Simulation summary

crystal, space group, system, method, result, measured
NaCaCdP, F-43m, -, PBEsol+D3(BJ), heat of formation -0.44 eV atom⁻¹, -
LaFe2P2 (lanthanum iron phosphide), I4/mmm, at 6 GPa, DFT-r2SCAN, calculated band gap 0.00 eV, "LaFe2P2 (I4/mmm) at ambient pressure: band gap = 0 eV (a metal, no gap)"
InScMo2O8, P-3m1, on the lattice of InAlMo2O8, DFT-r2SCAN, mean nearest-neighbour distance 1.860 angstrom; average nearest-neighbor distance at the 6-coordinate Sc site 2.048 angstrom, -
GeRh4SiTi2, Cmmm, -, OFR2, electronic DOS in a window of about ±0.4 eV centered on the Fermi energy 0.479 states/eV per atom, -